{"compound": "CHfSiZr", "space_group": "P4/mmm, no. 123", "method": "r²SCAN", "remark": "without LO-TO splitting", "highest zone-center phonon [cm⁻¹]": 468}
{"compound": "Al₂MoTi", "space_group": "I4/mmm, no. 139", "method": "GGA-PBEsol", "remark": "without LO-TO splitting", "highest zone-center phonon [cm⁻¹]": 347}
{"compound": "InN₂Sc", "space_group": "P4/nmm, no. 129", "method": "SevenNet-0 (machine-learned potential)", "remark": "without LO-TO splitting", "highest zone-center phonon [cm⁻¹]": 484}
{"compound": "CCaP₂", "space_group": "R3̄m, no. 166", "method": "SevenNet-l3i5 (machine-learned potential)", "remark": "doubtful: it relaxed to a cell whose proportions differ from the given one's by over 8%; without LO-TO splitting", "highest zone-center phonon [cm⁻¹]": 1423}
{"compound": "BSb", "space_group": "F4̄3m, no. 216", "method": "GGA-PBEsol", "remark": "without LO-TO splitting", "highest zone-center phonon [cm⁻¹]": 599}
{"compound": "hcp Ag", "system": "ε_[11̄00] = +1%, uniaxial", "method": "EAM (force field)", "remark": "without LO-TO splitting", "highest zone-center phonon [cm⁻¹]": 172}
{"compound": "pyrite FeS₂", "space_group": "Pa3̄, no. 205", "system": "at 10 GPa", "observed": "FeS2 (pyrite, cubic, Pa-3) at ambient pressure: highest zone-centre phonon 430 cm⁻¹ (single crystal, 300 K, micro-Raman)", "method": "GGA-PBEsol", "remark": "without LO-TO splitting", "highest zone-center phonon [cm⁻¹]": 474}
{"compound": "GaInN₂", "space_group": "R3m, no. 160", "method": "GGA-PBEsol", "remark": "without LO-TO splitting", "highest zone-center phonon [cm⁻¹]": 648}
{"compound": "w-BN", "system": "+1% (101̄0) biaxial strain", "observed": "unstrained BN (hexagonal, AA' stacking, P63/mmc): highest zone-centre phonon 1366 cm⁻¹ (Raman spectroscopy)", "method": "PET-OMat-S (machine-learned potential)", "remark": "without LO-TO splitting", "highest zone-center phonon [cm⁻¹]": 1097}
{"compound": "cubic BaSnO3", "space_group": "Pm-3m", "system": "at 10 GPa", "observed": "BaSnO3 (cubic perovskite, Pm-3m): highest zone-centre phonon 723 cm⁻¹ (single crystal, LO3 mode, flux-grown, far-IR spectroscopy)", "method": "GGA-PBE", "remark": "without LO-TO splitting", "highest zone-center phonon [cm⁻¹]": 666}
{"compound": "CCaN₂", "space_group": "R3̄m, no. 166", "observed": "highest zone-centre phonon 2031 cm⁻¹ (powder, IR absorption)", "method": "GGA-PBEsol", "remark": "without LO-TO splitting", "highest zone-center phonon [cm⁻¹]": 2074}
{"compound": "stishovite (SiO2)", "space_group": "P42/mnm", "system": "at 8 GPa", "observed": "SiO2 (rutile (stishovite), P42/mnm) at ambient pressure: highest zone-centre phonon 967 cm⁻¹ (Raman scattering)", "method": "GGA-PBEsol", "remark": "without LO-TO splitting", "highest zone-center phonon [cm⁻¹]": 960}
{"compound": "cubic KO₃Ta", "system": "+1.5% (001) biaxial strain", "observed": "unstrained KO3Ta (Pm-3m): highest zone-centre phonon 546 cm⁻¹ (single crystal, 300 K, hyper-Raman scattering)", "method": "GGA-PBEsol", "remark": "without LO-TO splitting", "highest zone-center phonon [cm⁻¹]": 535}
{"compound": "TiAlN2", "space_group": "P-4m2", "method": "GGA-PBEsol", "remark": "without LO-TO splitting", "highest zone-center phonon [cm⁻¹]": 658}
{"compound": "C₃HfTa₂", "space_group": "I4/mmm, no. 139", "method": "GGA-PBEsol", "remark": "without LO-TO splitting", "highest zone-center phonon [cm⁻¹]": 655}
{"compound": "BMoW", "space_group": "P3m1, no. 156", "method": "PET-OMat-S (machine-learned potential)", "remark": "without LO-TO splitting", "highest zone-center phonon [cm⁻¹]": 680}